First-principles data

| Crystal | Symmetry | experiment | Method | Result |
|---|---|---|---|---|
| Ca2Ir3Mn | R-3m | - | DFT (r2SCAN) | magnetic moment 0.00 μB per atom |
| tetrahedral FeLiO2 | - | - | r2SCAN+U | modulus of rigidity 41 GPa; elastic modulus 106 GPa |
| orthorhombic GaLiSe2 | - | - | DFT (r2SCAN) | modulus of rigidity 19 GPa; elastic modulus 50 GPa |
| Ir3Sn7 | Im-3m | volume 20.45 Å³/atom (diffraction) | DFT (PBEsol) | volume 20.6 Å³/atom |
| F8K2Zn3 | C2/m | - | DFT (r2SCAN) | computed band gap 4.96 eV |
| Ir2PY | I41/amd | - | DFT (r2SCAN) | ρ_calc 12.14 g cm⁻³; formation energy with respect to competing phases -9 meV per atom; atomization energy per atom 6.54 eV/atom; N(E_F) 0.43 per eV per atom |
| FeMn2V8 | C2/m | - | DFT (r2SCAN) | site magnetic moment (max.) 1.47 μ_B; saturation magnetization 0.03 T; absolute value of the spin polarization at E_F 4 % |
| beta-Mg3As2 | P-3m1 | Mg3As2 (Pn-3m): volume 22.70 Å³/atom (diffraction) | AFQMC on the volume (with the RPA's size correction) | bulk modulus from auxiliary-field quantum Monte Carlo 55.8 GPa; V_0 (AFQMC) 21.19 Å³/atom; auxiliary-field quantum Monte Carlo correction to the volume 0.1 % |
| rock-salt IK (110) surface | - | IK (Fm-3m): surface energy 0.139 J/m² ((001) face, extrapolated to 0 K, cleavage or contact angle) | DFT (r2SCAN) | surface energy γ 0.17 J m-2 |
| GaNi3Sc3 | Cmcm | - | DFT (r2SCAN) | computed band gap 0.00 eV |
| alpha-B | R-3m | - | diffusion Monte Carlo on cohesion (with LDA's fixed nodes, against r2SCAN+rVV10) | diffusion Monte Carlo correction to the cohesive energy -0.29 eV/atom |
| MgO6Sr2Te | C2/m | - | diffusion Monte Carlo on cohesion (with LDA's fixed nodes, against r2SCAN) | diffusion Monte Carlo correction to the cohesive energy -0.21 eV/atom |